DFT results

At the DFT-PBEsol level, C₂Si₃ [C2/m] shows a volume of 11.7 Å³/atom.

According to MACE-MPA-0 (machine-learned potential), anatase titanium dioxide (C2/c symmetry prior to optimization) has a formation energy of -3.21 eV/atom. Experimentally, it has a formation enthalpy of -938.7 kJ/mol (anatase, 298 K).

According to PW91, ZrNb₂CN₂ [I4/mmm] has a density of states within about 0.2 eV of the Fermi level of 0.404 states/eV per atom.

According to GFN1-xTB (tight binding), hcp silver (-2.4% equibiaxial strain in (0001)) (remark: without LO-TO splitting) has a highest zone-center phonon of 152 cm-1.

At the DFT-HSE06 level, AlB₄N₅ [R3m] shows a computed band gap of 4.23 eV.

At the PW91 level, InGaP2 [P3m1] shows a volume of 23.6 Å³/atom.

At the DFT-PBE level, beta-zinc pyrovanadate shows a volume of 13.1 Å³/atom. When Zn2V2O7 (C2/m) is measured, the volume is 12.71 Å³/atom (diffraction).

At the DFT-r2SCAN level, K2NaAlF6 [Fm-3m] (-2.25% biaxial strain in the (111) plane) shows an energy relative to the unstrained cell of 4.631 meV/atom and a mean in-plane stress, positive in tension of -2.565 GPa.

At the DFT-PBE level, Ni3AlBi [P-6m2] shows a density of 8.803 g/cm³, a mean distance to the nearest neighbour of 2.429 Å, a lattice constant a of 4.250 Å, a lattice constant c of 4.970 Å and a mean distance from the Al site to its 8 nearest neighbours of 2.666 Å.

At the DFT-r2SCAN level, L10 FeNi (uniaxial strain ε = -3% along [110]) shows a density of states within about 0.2 eV of the Fermi level of 0.584 states/eV per atom, a mean Fermi velocity of 5.359 10⁵ m/s, a spin polarisation near the Fermi level of -54.18 %, a largest spin moment on one atom of 2.938 μB, an energy relative to the unstrained cell of 2.408 meV/atom and a uniaxial stress, positive in tension of -2.683 GPa. Experimentally, unstrained Fe0.5Ni0.5 (alloy, Fm-3m) has an ordered moment of 2.6 μB (for Fe, neutron diffraction and magnetometry).

According to DFT-PBE, RbMg₄LaAs₄ [P2/m] has a computed band gap of 0.98 eV.

At the DFT (LDA) level, a 2D sheet of GeScSbTe₄ (remark: doubtful) shows an electron affinity of 5.17 eV.

At the DFT-r2SCAN level, rock-salt tin monosulfide [Fm3̄m] shows a formation energy of -0.40 eV/atom. In the lab, SnS (Pnma) shows a formation enthalpy of -100 kJ/mol (298 K).

At the rigid-ion Morse (force field) level, tetragonal strontium titanate (-3% equibiaxial strain in (001)) (remark: doubtful) shows a volume of 11.7 Å³/atom. In the lab, unstrained SrTiO3 (I4/mcm) shows a volume of 11.84 Å³/atom (diffraction).

According to DFT-PBE, GeSc2Se2Te2 [Imm2] (-3% uniaxial strain along [001]) has a volume of 26.1 Å³/atom.

At the DFT-PBE level, ScYAl₂O₆ [P4/mmm] shows a formation energy of -2.99 eV/atom.

At the DFT (LDA) level, a 2D sheet of InSbSe₂Te (in the BiSbSe₂Te lattice) shows a mean distance to the nearest neighbour of 2.792 Å, a height between the outermost atoms of 6.757 Å and a mean distance from the In site to its 6 nearest neighbours of 2.897 Å.

At the PET-MAD-S 1.6 (machine-learned potential) level, BaGe [Cmcm] (+2% uniaxial strain along [100], other dimensions held) shows an energy relative to the unstrained cell of 3.313 meV/atom and a uniaxial stress, positive in tension of 1.567 GPa.

At the PBE+D3(BJ) level, KLi₂AsO₄ [I4̄2m] (remark: doubtful) shows a hole mass (harmonic mean over directions) of 2.850 m_e.

At the DFT (LDA) level, Ga₃Al₂N₅ [I4̄m2] (remark: doubtful: it includes the strain energy of another functional's geometry) shows a formation energy of -1.18 eV/atom.

At the DFT-PBE level, face-centered cubic tantalum (remark: doubtful: the cell is unstable against strain in DFT) shows an elastic constant C11 of 115.6 GPa, an elastic constant C12 of 226.5 GPa and an elastic constant C44 of 64.54 GPa.

According to MACE-MPA-0 (machine-learned potential), Cd₃Ga₂SnO₈ [Cm] (+2% equibiaxial strain in (100)) has a volume of 13.7 Å³/atom.

According to DFT-PBEsol, CePd₂Ga₂ [P4/nmm] (+1.5% equibiaxial strain in (110)) (remark: doubtful: the average over energy may be far from the value at the Fermi level itself, and can even change the other way) has a density of states within about 0.2 eV of the Fermi level of 1.608 states/eV per atom.

At the PET-OMat-S (machine-learned potential) level, MnFe₂Al [I4/mmm] shows a shear modulus (Hill average) of 123.2 GPa, a Young's modulus (Hill average) of 313.2 GPa, a Poisson's ratio (Hill average) of 0.271, a longitudinal speed of sound in a polycrystal of 7.477 km/s, a transverse speed of sound in a polycrystal of 4.193 km/s and an elastic Debye temperature of 616.1 K.